Compound & Space group & Case & Theory & Remark & Result & experimental value \\
\hline
Ge$_{3}$N$_{4}$ & I$\bar{4}$3d & - & PBEsol & without LO-TO splitting & top optical phonon 834 cm-1 & Ge3N4 (Fd-3m): highest zone-centre phonon = 856 cm⁻¹ (powder, Raman spectroscopy) \\
Ta$_{2}$Au & Fmmm & - & PBEsol & - & volume 17.2 Å³/atom & - \\
Li2Ba2PAs & P-6m2 & - & LDA & - & volume 24.9 Å³/atom & - \\
Ba$_{2}$MgO$_{2}$I$_{2}$ & I4/mmm & - & PBEsol & - & volume 25.2 Å³/atom & - \\
GeSi$_{8}$C & R3m & ε$_{biax}$ = +1% in the (10$\bar{1}$0) plane & PBEsol & - & volume 18.5 Å³/atom & - \\
ordered Mg$_{0.25}$Cd$_{0.75}$S$_{0.25}$Se$_{0.75}$ & R3m & +2% equibiaxial strain in (0001), other strain components zero & r2SCAN+rVV10 & - & calculated band gap 1.27 eV & - \\
VReP$_{2}$ & P$\bar{3}$m1 & - & HSEsol & - & volume 12.9 Å³/atom & - \\
t-LaNbO$_{4}$ & - & uniaxial strain ε = -3% along [001] & PBEsol & - & calculated smallest direct gap 4.178 eV & unstrained LaNbO4 (monoclinic fergusonite, C2/c): band gap = 4.35 eV (powder, UV-vis diffuse reflectance) \\
Co3Ni2 & C2/m & - & PBEsol & - & longitudinal speed of sound in a polycrystal 6.530 km/s; transverse speed of sound in a polycrystal 3.597 km/s; elastic Debye temperature 546.9 K & - \\
FrCs3CuBr3 & Amm2 & - & r²SCAN & - & mean electronic relative permittivity 2.877; long-wavelength refractive index (mean over directions) 1.696 & - \\
Hf$_{3}$Ru & Immm & - & PBEsol & - & energy of formation -0.33 eV/atom & - \\
HgTe & F$\bar{4}$3m & pressure: 6 GPa & r²SCAN & - & volume 31.7 Å³/atom & HgTe (F-43m) at ambient pressure: volume = 33.70 Å³/atom (diffraction) \\